At the PBEsol level, MnFeCoNi<sub>5</sub> (Pmm2) (+1% biaxial strain in the (001) plane) shows a lattice constant a of 3.513 Å, a b of 3.566 Å, a cell parameter along the c axis of 6.886 Å, a density of 8.917 g/cm^3, a mean nearest-neighbour (NN) spacing of 2.447 Å and a minimum distance from Mn to its nearest neighbors of 2.479 Å.
According to PET-MAD-S 1.6 (machine-learned potential), Tl2CdGeTe4 (I-42m) (-2% uniaxial strain along [001]) has an atomic volume of 32.5 Å^3/atom. When unstrained Tl2CdGeTe4 (I-42m) is measured, the volume is 31.08 Å³/atom (175 K, diffraction).
At the MACE-MPA-0 (machine-learned potential) level, ScNbH2 (Pmmm) (+2.4% uniaxial strain along [100], other dimensions held) shows a lowest optical-branch frequency at the BZ center (negative for an imaginary mode) of 115.7 1/cm.
According to r²SCAN, orthorhombic CaTiO<sub>3</sub> (Pnma) has an atomic volume of 11.2 Å^3/atom. When it is measured, the volume is 11.18 Å³/atom (diffraction).
According to PBE, HfSi<sub>2</sub>O<sub>6</sub> (C222) (at 12 GPa) has a d<sub>max</sub> from Si to its first coordination shell of 1.603 Å and a volume change of -12.33 %.
At the PBEsol level, Zn4WO7 (F-43m) shows a bulk modulus B of 162 GPa.
At the LAK level, Nb<sub>2</sub>MoO<sub>6</sub> (P4<sub>2</sub>/mnm) shows a density of states within about 0.4 eV of the Fermi energy of 0.372 states/eV per atom.
At the GFN1-xTB (tight binding) level, In<sub>5</sub>Al<sub>2</sub>P<sub>2</sub>As<sub>5</sub> (R3m) (-1% uniaxial strain along [0001]) shows an atomic volume of 25.3 Å^3/atom.
According to PBE, a sheet of Mo3S5Te (+0.5% biaxial strain in its plane) has a m<sub>e</sub>* of 0.48 m₀.
At the PET-OMat-S (machine-learned potential) level, ordered Sc<sub>0.5</sub>Al<sub>0.5</sub>N (P4/mmm) (-1% uniaxial strain along [100]) shows a lowest optical-branch frequency at the BZ center (negative for an imaginary mode) of 112.3 1/cm.
At the PBE level, MnZnTi2O6 (#146) shows a heat of formation of -2.41 eV/atom.
According to PBE, HfNiSi (F-43m) has an atomic volume of 16.3 Å^3/atom.
According to PBE+D3(BJ), ZrSnS<sub>4</sub> (P2/m) (-1% uniaxial strain along [001]) has a d<sub>max</sub> from S to its first coordination shell of 2.630 Å and an average strain perpendicular to the loading direction of 0.346 %.
According to SevenNet-l3i5 (machine-learned potential), HgGeO3 (#155) has a lowest optical-branch frequency at the BZ center (negative for an imaginary mode) of -60.73 1/cm.
According to r²SCAN, ordered Cd<sub>0.5</sub>Zn<sub>0.5</sub>S<sub>0.5</sub>Se<sub>0.5</sub> (P3m1) has an atomic volume of 23.9 Å^3/atom.
At the HSE06@PBE level, B3 AlSb (+3% biaxial strain in the (110) plane, other dimensions held) shows a theoretical band gap of 1.32 eV. Experimentally, unstrained AlSb (F-43m) has a band gap of 1.6 eV.
According to PET-OMAD-S (machine-learned potential), YSc<sub>5</sub>N<sub>6</sub> (P-3m1) (+2.4% biaxial strain in the (0001) plane) has an atomic volume of 12.1 Å^3/atom.
According to PBE, SiC (R3m) has a density of 3.047 g/cm^3, a mean nearest-neighbour (NN) spacing of 1.828 Å, a lattice constant a of 2.881 Å, a cell parameter along the c axis of 36.47 Å and a C-site bond length averaged over the 4 nearest neighbours of 1.764 Å. Experiment gives SiC (6H, P63mc) a density of 3210 kg/m³, or 3.21 g/cm³ (300 K).
According to r²SCAN, Mg<sub>2</sub>GeO<sub>4</sub> (P-3m1) has a hole conductivity effective mass (directional harmonic mean) of 8.619 m₀, an isotropic shear modulus μ (Hill approximation) of 68.44 GPa, a VRH Young's modulus of 172.4 GPa, an elastic constant C<sub>11</sub> of 182.3 GPa and an elastic constant C<sub>12</sub> of 75.45 GPa. When Mg2GeO4 (spinel, Fd-3m) is measured, the shear modulus is 110 GPa (single crystal, 298 K).
At the r²SCAN level, CaFe<sub>2</sub>Mn<sub>2</sub>O<sub>8</sub> (C2/m) shows a largest single-site spin moment (m<sub>max</sub>) of 4.060 μB.
According to PBE, ordered Zr<sub>0.5</sub>Hf<sub>0.5</sub>O<sub>2</sub> (P-4m2) has a lattice constant a of 3.605 Å, a cell parameter along the c axis of 5.255 Å, a density of 8.113 g/cm^3, a mean nearest-neighbour (NN) spacing of 2.072 Å, a minimum distance from Zr to its nearest neighbors of 2.077 Å and a d<sub>max</sub> from Zr to its first coordination shell of 2.077 Å.
According to MACE-MPA-0+D3(BJ) (machine-learned potential), HfZr3O8 (P1) (-1.5% biaxial strain in the (001) plane) has a strain energy per atom of 6.223 meV/atom and a half-trace of the in-plane stress tensor (compression negative) of -5.487 GPa.
At the r²SCAN level, Nb3Cu (Pm-3m) (on the lattice of Zr3Cu) shows a density of states within about 0.2 eV of the Fermi energy of 1.539 states/eV per atom and an average electron speed at the Fermi level of 3.028 10⁵ m/s.
At the PET-OMat-S (machine-learned potential) level, Si<sub>2</sub>CGe (Pm) (+1.6% uniaxial strain along [001]) shows a strain energy per atom of 1.920 meV/atom and an applied uniaxial stress (σ > 0 for tension) of 2.548 GPa.